First-principles data

B3LYP predicts that K3NaSn3Se8 [P4/nbm] has a calculated min. direct gap of 2.65 eV.
rVV10 predicts that orthorhombic VIr has a lattice constant a of 5.867 Å, a lattice parameter b of 6.806 Å and a cell parameter along the c axis of 2.833 Å. In experiments on it, a = 5.791, b = 6.756, c = 2.796 Å (diffraction, on the paper's own axes).
PBE gives Pt [Fm-3m] a lattice constant a of 3.970 Å. As measured, it has a = 3.916 Å (fcc).
r2SCAN gives rock-salt EuO a compression modulus of 107 GPa. In the lab, it shows a bulk modulus of 110 GPa.
vdW-DF2 gives vanadium molybdenum oxide (VMoO5) [P4/n, #85] a calculated min. direct gap of 0.82 eV. In the lab, it shows an optical gap of 0.9 eV (direct allowed plot, lower of two edges, photoacoustic spectroscopy).
r2SCAN predicts that B2 YAg has a lattice constant a of 3.625 Å. In experiments on it, a = 3.62 Å (CsCl type, 298 K).
r²SCAN0 gives α-FeP4 (single point on the r2SCAN geometry) a calculated energy band gap of 2.92 eV. When it is measured, the band gap is 0.32 eV (monoclinic, 300 K, thermal gap, twice the resistivity activation energy, resistivity vs temperature).
RPBE gives β-CoAl a net magnetic moment μ of 0.00 μ_B/atom.
an optimally tuned hybrid with spin-orbit coupling predicts that InSb2Se4Br [C2/m] (on the r2SCAN+rVV10 structure) has a calculated min. direct gap of 1.60 eV. In experiments on it, the band gap is 1.35 eV (UV-vis diffuse reflectance).
rVV10 predicts that beta-BeI2 has a lattice constant a of 12.173 Å and a cell parameter along the c axis of 21.506 Å. As measured, it has a = 12.19, c = 21.325 Å (diffraction).
PBEsol gives post-perovskite CaIrO3 a compression modulus of 175 GPa. Experiment gives it a bulk modulus of 180.2 GPa (powder, in situ x-ray diffraction under pressure).
BEEF-vdW gives rock-salt BaSe a cell volume per atom of 37.6 Å^3/atom. As measured, it has a volume of 35.94 Å³/atom (diffraction).
r²SCAN+D4 predicts that tantalum chloride (TaCl3) [C2/m, #12] has a formation energy per atom of -1.49 eV atom⁻¹. Measurements on TaCl3 (cubic) find a formation enthalpy of -552.3 kJ/mol (298 K).
RPBE gives BGO (Bi4Ge3O12) (remark: of the electrons alone, at long wavelengths) a refractive index (RI) of 2.09 and a Δn of 0.000. Experiment gives it a refractive index of 2.15 (mean index).
HSE06 predicts that K [Im-3m, #229] has a cell volume per atom of 75.5 Å^3/atom. When it is measured, the volume is 71.77 Å³/atom (66 K, diffraction).
PBE+U predicts that magnesiochromite (MgCr2O4) has a formation energy per atom of -2.58 eV atom⁻¹. In experiments on MgCr2O4 (Fd-3m), the formation enthalpy is -1784.1 kJ/mol (298 K).